Simulation summary

r2SCAN run on Pd8InAl2 in C2/m finished: formation enthalpy = -0.63 eV atom⁻¹
rVV10 run on BiSbSSe2 in Pm finished: formation enthalpy = -0.34 eV atom⁻¹
HSE06 run on Ba3In2As3P in Cm finished: formation enthalpy = -0.95 eV atom⁻¹
PBEsol run on Ba3Ag7In2 in R-3m finished: formation enthalpy = -0.21 eV atom⁻¹
HSE06 run on CoPTe in P2_13 (remark: doubtful: it includes the strain energy of another functional's geometry) finished: formation enthalpy = -0.29 eV atom⁻¹
rVV10 run on TiSnSe4 in P2/c finished: formation enthalpy = -0.64 eV atom⁻¹
MACE-MPA-0 (machine-learned potential) run on ordered La2PtPdAs1.5P0.5 in Imm2 finished: formation enthalpy = -1.31 eV atom⁻¹
vdW-DF2 run on Mg4AgGa5 in P4/mmm (remark: doubtful: it includes the strain energy of another functional's geometry) finished: formation enthalpy = 0.01 eV atom⁻¹
r2SCAN+D3(BJ) run on ordered ZrS1.75Se0.25 in Cm, sheet, 1 layer finished: formation enthalpy = -1.76 eV atom⁻¹
SevenNet-l3i5+D3(BJ) (machine-learned potential) run on RbLiSnBr5Cl in P1 finished: formation enthalpy = -1.37 eV atom⁻¹
r2SCAN run on Sr5N2Se2 in C2/m finished: formation enthalpy = -1.38 eV atom⁻¹
HSE06 run on ScAgGa in Immm (remark: doubtful: it includes the strain energy of another functional's geometry) finished: formation enthalpy = -0.44 eV atom⁻¹
LDA run on Sc3RuGa2Zn3 in P-62m (remark: doubtful: it includes the strain energy of another functional's geometry) finished: formation enthalpy = -0.43 eV atom⁻¹
PET-OMat-S (machine-learned potential) run on Zr6Co6Li2Ni in Immm finished: formation enthalpy = -0.23 eV atom⁻¹
BEEF-vdW run on BaAgCuSeS in C2/m finished: formation enthalpy = -0.93 eV atom⁻¹
BEEF-vdW run on Pd2Cu7 in P-31m (remark: doubtful: it includes the strain energy of another functional's geometry) finished: formation enthalpy = -0.03 eV atom⁻¹
LDA run on Ni2AuIn in I-4m2 (remark: doubtful: it includes the strain energy of another functional's geometry) finished: formation enthalpy = -0.02 eV atom⁻¹
LDA run on Mn3Fe4 in C2/m (remark: doubtful: it includes the strain energy of another functional's geometry) finished: formation enthalpy = 0.08 eV atom⁻¹
r2SCAN+rVV10 run on ordered Mg0.5Zn0.5Hf2 in P4/mmm finished: formation enthalpy = -0.08 eV atom⁻¹
HSE06 run on Sc4Pd2NiZn in R-3m (remark: doubtful: it includes the strain energy of another functional's geometry) finished: formation enthalpy = -0.74 eV atom⁻¹
LDA run on Fe7Pt6Pd in P4/mmm (remark: doubtful: it includes the strain energy of another functional's geometry) finished: formation enthalpy = -0.14 eV atom⁻¹
HSE06 run on MgPt3 in Pm-3m (remark: doubtful: it includes the strain energy of another functional's geometry) finished: formation enthalpy = -0.68 eV atom⁻¹; vs experiment: formation enthalpy -178 kJ/mol (powder, 298 K, solution calorimetry in tin)
r2SCAN run on ordered ScZrFeSi1.5Ge0.5 in Cm finished: formation enthalpy = -0.70 eV atom⁻¹
r2SCAN run on ordered Mg0.5Cd0.5HfBi in Cmcm finished: formation enthalpy = -0.20 eV atom⁻¹
r2SCAN run on SrCuO6I in P312 finished: formation enthalpy = -1.21 eV atom⁻¹
N12 run on CoPtCu in I4mm (remark: doubtful: it includes the strain energy of another functional's geometry) finished: formation enthalpy = 0.00 eV atom⁻¹
r2SCAN run on Ca3ScNBiSb in C2/c finished: formation enthalpy = -1.32 eV atom⁻¹
HSE06 run on ordered Sn0.5Ge0.5PtO4 in Immm finished: formation enthalpy = -1.06 eV atom⁻¹
PBEsol run on MgScMoO4 in Imma finished: formation enthalpy = -2.59 eV atom⁻¹
r2SCAN+rVV10 run on PtSnMoS6 in P312 finished: formation enthalpy = -0.52 eV atom⁻¹
PBEsol+D3(BJ) run on LiBaBi in P63/mmc (remark: doubtful: it includes the strain energy of another functional's geometry) finished: formation enthalpy = -0.88 eV atom⁻¹
r2SCAN run on PtCu4Ga in P-3m1 finished: formation enthalpy = -0.17 eV atom⁻¹